Calculated properties

At the DFT-HSE06 level, Bi3FeMo2O12 (C2/c) shows an energy of formation of -1.6 eV per atom.

At the B3LYP level, lanthanum tritelluride (LaTe3) (No. 63) (remark: it relaxed far from the starting structure) shows a lattice constant a of 4.489 Å, a lattice constant b of 34.611 Å and a lattice constant c of 4.490 Å. Experimentally, it has a = 4.405, c = 4.42 Å (on the paper's own axes).

According to AM05, Ce2O3 (P-3m1) has a net moment of 0.4 μB per atom.

According to HSE06, corrected for spin-orbit coupling, antifluorite magnesium plumbide has an energy of formation of -0.2 eV per atom. Experiment gives it a formation enthalpy of -12.6 kcal/mol.

At the PBE+D3 level, Zn2In2S5 (No. 160) shows an energy of formation of -0.6 eV per atom.

At the revPBE level, half-Heusler DyNiSb shows a volume of 22 Å³ per atom. When it is measured, the volume is 20.92 Å³/atom (diffraction).

At the HSEsol level, Fe2CoGa (F-43m) shows a spin moment of Fe of 3.02 μB and a spin moment of Co of 1.78 μB.

According to DFT-r2SCAN, Ba2B10O17 (P-1) has a computed band gap of 6.5 eV.

According to HSE06+D3, brucite magnesium hydroxide (No. 164) has a static permittivity of 7. As measured, Mg(OH)2 (P-3m1) has a static permittivity of 7 (powder).

According to revPBE, beta-Na2S2 (P63/mmc) has a lattice constant a of 4.590 Å and a lattice constant c of 10.538 Å. In experiments on it, a = 4.494, c = 10.228 Å (X-ray rotation and powder photographs).

According to DFT (LDA), DyCuGe (P63mc) has a lattice constant a of 4.166 Å and a lattice constant c of 6.985 Å. Measurements on DyCuGe (P63mc) find a = 4.231, c = 7.179 Å (polycrystal, 300 K, powder XRD).

According to SCAN, B1 silver(I) fluoride has a volume of 15 Å³ per atom. When it is measured, the volume is 14.89 Å³/atom (diffraction).

At the HSE06+D3 level, wurtzite zinc oxide (remark: the highest of several in any direction) shows a LO phonon at Γ of 601 cm⁻¹. When it is measured, the zone-centre LO phonon is 574 cm⁻¹ (wurtzite, A1 (E parallel to c)).

At the HSE06+D3 level, nantokite (copper(I) chloride) (remark: of the electrons alone, at long wavelengths) shows a refractive index of 1.95 and a birefringence of 0.000. In the lab, CuCl (F-43m) shows a refractive index of 1.93 (visible light).

According to DFT-r2SCAN, strontium magnesium fluoride (SrMgF4) (No. 4) has a volume of 13 Å³ per atom. In the lab, SrMgF4 (P21) shows a volume of 13.31 Å³/atom (298 K, diffraction).

At the optB88-vdW level, Ru2VSi (Fm-3m) shows a spin moment of V of 0.83 μB.

At the r2SCAN+D3 level, beryl (Be3Al2Si6O18) shows an electronic permittivity of 2.42.

At the revPBE+D3 level, neodymium(III) telluride (Nd2Te3) (No. 62) shows a volume of 31 Å³ per atom. In experiments on it, the volume is 31.72 Å³/atom (153 K, diffraction).

At the optB88-vdW level, alpha-Sr3(PO4)2 (R-3m) shows an elastic constant C33 of 200 GPa, an elastic constant C44 of 46.2 GPa and an elastic constant C66 of 46.0 GPa.

According to optB88-vdW, cubic STO (No. 221) (remark: the highest polar mode's) has a TO phonon at Γ of 527 cm⁻¹.

According to r2SCAN+D3, spinel manganese thiochromite (No. 227) (remark: D3 may have made this false) has a spin moment of Mn of 4.10 μB and a spin moment of Cr of 2.77 μB. Experimentally, it has an ordered moment of 4.7 μB (powder, for Mn, 4.2 K, neutron diffraction) and an ordered moment of 3 μB (powder, for Cr, 4.2 K, neutron diffraction).

According to r2SCAN0, zinc-blende InAs (F-43m) has an energy of formation of -0.5 eV per atom. In experiments on it, the formation enthalpy is -58.6 kJ/mol, or -0.304 eV/atom (298 K).

According to SCAN, HoAu2 (I4/mmm) has a lattice constant a of 3.671 Å and a lattice constant c of 8.874 Å. As measured, it has a = 3.676, c = 8.934 Å (CaC2 type).

At the B3LYP level, CsCl-type thallium(I) bromide shows a volume of 36 Å³ per atom. When TlBr (Pm-3m) is measured, the volume is 31.52 Å³/atom (diffraction).

At the MS2 level, cotunnite (PbCl2) (Pnma) shows a lattice constant a of 7.636 Å, a lattice constant b of 4.526 Å and a lattice constant c of 9.171 Å. Experimentally, PbCl2 (Pnma) has a = 7.608, b = 4.525, c = 9.03 Å (on the paper's own axes).

According to vdW-DF2, Mn2O3 (Pbca) has a volume of 11 Å³ per atom. Measurements on it find a volume of 10.44 Å³/atom (diffraction).

According to r2SCAN+rVV10, LuPd3 (Pm-3m) has an energy of formation of -0.9 eV per atom.

According to r2SCAN0, Ag5IO6 (R-3c) has an energy of formation of -0.3 eV per atom.

According to r2SCAN+rVV10, sphalerite zinc selenide has a TO phonon at Γ of 209 cm⁻¹. In the lab, it shows a zone-centre TO phonon of 209 cm⁻¹ (zincblende, 298 K).

According to revPBE+D3, NiAs-type PtSn (P63/mmc) has a volume of 20 Å³ per atom. Experimentally, PtSn (P63/mmc) has a volume of 19.78 Å³/atom (diffraction).

According to optB86b-vdW, perovskite KCuF3 (I4/mcm) has a lattice constant a of 5.815 Å and a lattice constant c of 7.894 Å. When it is measured, a = 5.855, c = 7.85 Å (tetragonal distorted perovskite, 298 K, larger tetragonal cell, X-ray powder diffraction).

At the HSEsol level, praseodymium calcium oxyborate (Ca4PrO(BO3)3) (No. 8) shows an electronic permittivity of 2.95.